Co2NiSi6 [Immm], +1.5% uniaxial strain along [001]
functional: GGA-PBEsol
V/N: 12.7 Å3/atom

fluorite-type Ga₂Pt [Fm-3m]
functional: vdW-DF-cx
V/N: 17.8 Å3/atom
experimental value: volume = 17.21 Å³/atom (diffraction)

WMo2ReS8 [Pmm2]
functional: GFN1-xTB (tight binding)
remark: doubtful: it relaxed to a cell whose proportions differ from the given one's by over 8%
V/N: 17.4 Å3/atom

tetragonal niobium arsenide [I4₁md]
functional: SevenNet-l3i5 (machine-learned potential)
V/N: 17.8 Å3/atom
experimental value: volume = 17.39 Å³/atom (diffraction)

C15 Zn₂Zr [Fd-3m]
functional: GGA-PBEsol
V/N: 16.0 Å3/atom
experimental value: volume = 16.86 Å³/atom (diffraction)

vacancy-ordered double perovskite cesium hexachloroplatinate, -0.75% biaxial strain in the (001) plane
functional: GGA-PBEsol
V/N: 29.2 Å3/atom
experimental value: unstrained Cs2PtCl6 (Fm-3m): volume = 29.35 Å³/atom (diffraction)

In4Ga3As3Sb4 [Cm], at 3 GPa
functional: GGA-PBEsol
V/N: 27.7 Å3/atom

CuPt-ordered InGaP2 [R3m], at 1 GPa
functional: DFT-LDA
V/N: 22.0 Å3/atom

hexagonal Al₃Ir [P-6m2]
functional: GGA-PBEsol
V/N: 15.2 Å3/atom

monoclinic AuCuNi₂Sn₄ [P2/m]
functional: SevenNet-l3i5 (machine-learned potential)
V/N: 19.4 Å3/atom

trigonal CdS₂Se₂Zn₃ [P3m1], -1.2% uniaxial strain along [1-100]
functional: SevenNet-0+D3(BJ) (machine-learned potential)
V/N: 22.3 Å3/atom

orthorhombic perovskite scandium aluminate, -1.5% uniaxial strain along [001]
functional: GGA-PBEsol
V/N: 9.2 Å3/atom
experimental value: unstrained ScAlO3 (Pnma): volume = 9.30 Å³/atom (293 K, diffraction)